Simulation summary

Mo2InGaO8 (Imm2, orthorhombic) (shear strain of +4.5% between the [001] and [010] directions) was studied in DFT-r2SCAN, where its density of states within about 0.4 eV of the Fermi level equals 0.235 states/eV per atom, its spin polarisation near the Fermi level equals 79.17 %, its largest spin moment on one atom equals 1.227 μB, its energy relative to the unstrained cell equals 7.670 meV/atom and its shear stress equals 4.826 GPa.

Within DFT-r2SCAN, TiNbCo4 (Pmma, orthorhombic) (remark: doubtful) is found to have a volume of 12.7 Å³ per atom.

Within DFT-HSE06, C5Cl8F4N2O (C2/c, monoclinic) is found to have a computed smallest direct gap of 5.736 eV.

Within DFT-PBEsol, Co4Pt5In (P4/mmm, tetragonal) is found to have a formation energy of -0.07 eV per atom.

NaCaIrH6 (P4/nmm, tetragonal) ((001) in-plane biaxial strain of -0.8%) was studied in MS-B86bl, where its volume equals 10.9 Å³ per atom.

Within DFT-PBEsol, Ni3Cu2Co2 (C2/m, monoclinic) is found to have a density of states within about 0.2 eV of the Fermi level of 1.049 states/eV per atom, a spin polarisation near the Fermi level of -66.63 % and a largest spin moment on one atom of 1.627 μB.

Within SevenNet-0 (machine-learned potential), Ni12AlSb3 (P4/mmm) is found to have a lowest optical phonon at the zone centre (negative if imaginary) of 52.28 cm⁻¹.

C8H5NiS5 (P21) was studied in rVV10, where its volume equals 13.8 Å³ per atom. When it is measured, the volume is 14.36 Å³/atom (293 K, diffraction).

Within DFT-PBEsol, Ag2CdSnTe4 (I-42m) (+2% uniaxial strain along [001], other dimensions held) is found to have an energy relative to the unstrained cell of 2.075 meV/atom and a uniaxial stress, positive in tension of 1.065 GPa.

Within DFT-PBEsol, CaCdC2O6 (R-3, rhombohedral) is found to have a hole mass (harmonic mean over directions) of 1.956 m_e.

Within DFT-HSE06, barium zirconate (R-3, rhombohedral) is found to have an elastic constant C33 of 133.9 GPa, an elastic constant C44 of 37.45 GPa, a Poisson's ratio (Hill average) of 0.323, a longitudinal speed of sound in a polycrystal of 5.411 km/s, a transverse speed of sound in a polycrystal of 2.764 km/s and an elastic Debye temperature of 363.6 K. In the lab, BaZrO3 (Pm-3m) shows a Poisson's ratio of 0.237 (polycrystal, 96% dense, 298 K) and a Debye temperature of 544 K (from elastic constants, ultrasonic pulse echo).

Within DFT-r2SCAN, double perovskite Cs2NaScCl6 (Fm-3m) is found to have a shear modulus (Hill average) of 13.82 GPa, a Young's modulus (Hill average) of 34.56 GPa, an elastic constant C11 of 44.52 GPa, an elastic constant C12 of 12.37 GPa and an elastic constant C44 of 12.49 GPa.